Calculated properties

PBEsol+D3(BJ) run on calcite-type CMgO3 finished: formation energy from the elements = -2.25 eV atom⁻¹; vs expt.: formation enthalpy -1112 kJ/mol (298.15 K, aqueous solubility measurements)
PBEsol run on CuRu3 in P-6m2 finished: directionally averaged resistivity–mean free path product = 6.338 10⁻¹⁶ Ω m², in-plane ρλ product = 5.441 10⁻¹⁶ Ω m², bulk resistivity × MFP, c direction = 9.460 10⁻¹⁶ Ω m², isotropic Poisson ratio (VRH) = 0.291, longitudinal acoustic velocity (polycrystalline average) = 6.260 km/s, S-wave velocity of the polycrystalline material = 3.397 km/s